r²SCAN run on TiRu (Pm-3m), on the lattice of ZrRu finished: bulk modulus = 94 GPa
SevenNet-0 (machine-learned potential) run on CInNbTi (#186) finished: bulk modulus = 134 GPa
SevenNet-0 (machine-learned potential) run on Si4TaZr (#51) finished: bulk modulus = 155 GPa
GGA-PBE run on GaN6Sc3Y2 (#12) finished: bulk modulus = 177 GPa
GGA-PBE run on Li2O6SbTa (#148) finished: bulk modulus = 150 GPa
r²SCAN run on GeO4Ti (#65) finished: bulk modulus = 241 GPa
MACE-MPA-0 (machine-learned potential) run on thallium gallium ditelluride (#123) finished: bulk modulus = 31 GPa
PET-OMat-S (machine-learned potential) run on manganese ditelluride (#205) finished: bulk modulus = 63 GPa [measured: bulk modulus 34.6 GPa (high-pressure neutron powder diffraction)]
DFT-LDA run on rock-salt zirconium(III) nitride finished: bulk modulus = 284 GPa [measured: bulk modulus 249 GPa (cubic rocksalt)]
PET-OMat-S (machine-learned potential) run on AlMo6Pt (#200) finished: bulk modulus = 217 GPa
rigid-ion Morse (force field) run on MgO2Zn (#160) finished: bulk modulus = 135 GPa
PET-OMat-S (machine-learned potential) run on CoNi2Sn6 (Immm) finished: bulk modulus = 80 GPa
GGA-PBEsol run on CoRh (#63) (remark: not the ground state) finished: bulk modulus = 233 GPa
PET-OMat-S (machine-learned potential) run on cubic stannous telluride finished: bulk modulus = 41 GPa [measured: bulk modulus 44.7 GPa (cubic, single crystal, 150 K, from single-crystal elastic constants)]
SevenNet-0 (machine-learned potential) run on LaZn (#221), fixed YZn cell finished: bulk modulus = 76 GPa
SevenNet-0 (machine-learned potential) run on Nb2Se5 (Pmmn) finished: bulk modulus = 55 GPa